When unstrained LiMnAs (P4/nmm) is measured, the volume is 18.72 Å³/atom (diffraction).
Task: estimate the PET-OMat-S (machine-learned potential) result for LiMnAs in P4/nmm ((001) biaxial strain, ε = -0.5%).
Answer: mean atomic volume 16 Å³ per atom

Task: estimate the MS2 result for PbMg5S3Se3 in Cm (at 2 GPa).
Answer: mean atomic volume 25 Å³ per atom

Q: What does MACE-MPA-0 (machine-learned potential) give for Sr2ZrRuO6 in I4/m (+3.6% biaxial strain in the (001) plane)?
A: The mean atomic volume is 14 Å³ per atom.

Task: estimate the rigid-ion Morse (force field) result for ZrSi3O8 in Fmm2.
Answer: mean atomic volume 21 Å³ per atom

Q: What does DFT (LDA) give for FeB-type TiSi in Pnma?
A: The mean atomic volume is 14 Å³ per atom.

Q: What does DFT-PBEsol give for SnGeSi in Imm2 (+2% axial strain in the [100] direction)?
A: The mean atomic volume is 26 Å³ per atom.

Task: estimate the CHGNet 0.3.0 (machine-learned potential) result for CsSb2Se6 in Fd-3m (at 4.5 GPa).
Answer: mean atomic volume 30 Å³ per atom

Measurements on unstrained AlAs (F-43m) find a volume of 22.67 Å³/atom (diffraction).
Q: What does PET-MAD-S 1.6 (machine-learned potential) give for B3 AlAs (+4.5% axial strain in the [001] direction)?
A: The mean atomic volume is 23 Å³ per atom.

Q: What does DFT-PBEsol give for LaScTa2O8 in Cm (-1.5% axial strain in the [001] direction)?
A: The mean atomic volume is 13 Å³ per atom.

Q: What does DFT-PBEsol give for Sc2GaAlN4 in P3m1 ((0001) biaxial strain, ε = +0.8%)?
A: The mean atomic volume is 13 Å³ per atom.

Task: estimate the DFT-PBE result for CoFeF4 in Cmmm.
Answer: mean atomic volume 12 Å³ per atom

Q: What does DFT-PBE give for Mn2CoNi in Pmmm ((100) biaxial strain, ε = +2.25%)?
A: The mean atomic volume is 12 Å³ per atom.